Calculated properties

At the PBE level, Ba1 O9 Sr2 Ti3 (space group P-3m1, trigonal) shows a compression modulus of 168 GPa.

According to PBE, Li4AgCl5 (space group I4/mmm) has a compression modulus of 32 GPa.

According to PBE, CsCl-type ScRu has a compression modulus of 144 GPa.

At the PBEsol level, Ba1 O6 Sr1 Ti1 Zr1 (space group F-43m, cubic) shows a compression modulus of 173 GPa.

According to PBEsol, Pb6 S5 Se1 (space group P-3m1, trigonal) has a compression modulus of 59 GPa.

At the MACE-MPA-0 (machine-learned potential) level, As2 Ba1 Co1 Fe1 (space group I-4m2, tetragonal) shows a compression modulus of 88 GPa.

According to PBEsol, ordered HgTe<sub>0.25</sub>S<sub>0.75</sub> (space group P-43m, cubic) has a compression modulus of 54 GPa.

At the PBE level, CuAu-I-type GaSb<sub>0.5</sub>As<sub>0.5</sub> shows a compression modulus of 51 GPa.

At the PBE+D3(BJ) level, chalcopyrite LiInTe2 (space group I-42d) shows a compression modulus of 30 GPa.

At the EAM (force field) level, Co1 Cu2 Ni1 (space group Cm, monoclinic) shows a compression modulus of 141 GPa.

At the PBEsol level, Al1 Ga1 N3 Y1 (space group Cc, monoclinic) shows a compression modulus of 166 GPa.

At the PBEsol level, Ru2Cu3Al5 (space group C2/m) shows a compression modulus of 162 GPa.

According to Stillinger-Weber (force field), zinc-blende HgSe has a compression modulus of 52 GPa. When it is measured, the bulk modulus is 51.6 GPa (zinc blende, high-pressure elastic constant measurement).

According to MACE-MPA-0 (machine-learned potential), Y3LuO3S3 (space group Pm) has a compression modulus of 60 GPa.

At the PBE level, Al3 As4 In2 Sb1 (space group R3m, rhombohedral) shows a compression modulus of 55 GPa.

According to MACE-MPA-0 (machine-learned potential), C2 Si1 Ta1 (space group P6<sub>3</sub>mc, hexagonal) has a compression modulus of 165 GPa.

According to PET-MAD-S 1.6 (machine-learned potential), Al1 As5 Ga2 In2 (space group R3m, rhombohedral) has a compression modulus of 61 GPa.

At the PET-MAD-S 1.6 (machine-learned potential) level, H6 K1 Rb2 Sc1 (space group Fm-3m, cubic) shows a compression modulus of 21 GPa.

According to MACE-MPA-0 (machine-learned potential), LaScAs2O8 (space group I-4m2) has a compression modulus of 111 GPa.

At the SevenNet-l3i5 (machine-learned potential) level, Bi1 Mg2 O12 Sb3 (space group Cmm2, orthorhombic) shows a compression modulus of 144 GPa.

At the PBEsol level, ordered AlAs<sub>0.25</sub>P<sub>0.75</sub> (space group P-43m, cubic) shows a compression modulus of 83 GPa.

At the SevenNet-l3i5 (machine-learned potential) level, Cd2 Mg7 Te10 Zn1 (space group Pm, monoclinic) shows a compression modulus of 33 GPa.

At the PBEsol+D3(BJ) level, ordered CdTe<sub>0.5</sub>S<sub>0.5</sub> (space group P-4m2, tetragonal) shows a compression modulus of 54 GPa.

According to MACE-MPA-0 (machine-learned potential), Ni3AgAl6 (space group P-3m1) has a compression modulus of 126 GPa.